CaAg5P in P4/nmm by DFT-r2SCAN -> net magnetic moment 0.00 μB per atom
yttrium(III) iodide in #148 by HSE06+D3 -> volume 39.7 Å³ per atom [experiment: volume 42.23 Å³/atom (293 K, diffraction)]
MoGe in #198 by DFT-r2SCAN -> density 9.12 g/cm³, energy above competing phases 73 meV/atom, cohesive energy 4.83 eV/atom, states at Fermi level 0.67 per eV per atom
Li3In3Mo2O12 in #146 by DFT-r2SCAN -> static dielectric constant 32.0
CuCl in I4/m by r²SCAN+rVV10 -> density 3.74 g/cm³, cohesive energy 3.23 eV/atom [experiment: CuCl (F-43m): cohesive energy 144.4 kcal/mol (298 K); CuCl (sphalerite, F-43m): density 4.139 g/cm³ (298 K, X-ray density)]
Li6B3Sb in C2/m by DFT-r2SCAN -> net magnetic moment 0.00 μB per atom
AuTiTe5 in Cmcm by r²SCAN+rVV10 -> net magnetic moment 0.00 μB per atom
PtBe in #221 by DFT-r2SCAN -> density 14.96 g/cm³, energy above competing phases -23 meV/atom, cohesive energy 5.50 eV/atom, states at Fermi level 0.41 per eV per atom
Na2NbSbO6 in P21/c by G₀W₀@r²SCAN (with r²SCAN's spin-orbit coupling added) -> calculated least direct gap by G0W0 with spin-orbit coupling 4.84 eV, calculated excess of the least direct gap over the band gap by G0W0 with spin-orbit coupling 0.02 eV
RbBr3 in Cmc21 by G₀W₀@r²SCAN (with r²SCAN's spin-orbit coupling added) -> calculated least direct gap by G0W0 with spin-orbit coupling 4.52 eV, calculated excess of the least direct gap over the band gap by G0W0 with spin-orbit coupling 0.06 eV
ordered Ta0.5Nb0.5NBr in #25 by PET-MAD, harmonic, on a structure that the potential relaxed and DFT didn't -> lowest optical phonon at Γ (negative if imaginary) by a learned potential 71 cm⁻¹, highest phonon at Γ without the LO shift by a learned potential 630 cm⁻¹, lowest phonon among the waves that double the cell (negative if imaginary) by a learned potential -82 cm⁻¹, most imaginary phonon (negative, or 0 if there is none) by a learned potential -82 cm⁻¹, top of the phonon spectrum by a learned potential 667 cm⁻¹
Ta2N3 in P-4m2 by DFT-r2SCAN -> volume 10.2 Å³ per atom